First-principles data

crystal  symmetry  system  theory  remark  highest zone-center phonon [cm-1]  measured
ScYAl$_2$O$_6$  Imm2  -  MACE-MPA-0 (machine-learned potential)  without LO-TO splitting  739  -
c-BN  -  +2.4% strain along the [110] axis, no transverse cell relaxation  r2SCAN meta-GGA  without LO-TO splitting  1047  unstrained BN (zinc blende (cubic), F-43m): highest zone-centre phonon 1056 cm⁻¹ (Raman scattering)
ordered InP$_{0.5}$As$_{0.5}$  P-4m2  P = 1 GPa  DFT (PBEsol)  without LO-TO splitting  306  -
CsCl  Pm-3m  (110) in-plane biaxial strain of -4.5%  MS2  without LO-TO splitting  136  CsCl (Pm-3m): highest zone-centre phonon 101 cm⁻¹ (film, far-infrared transmission)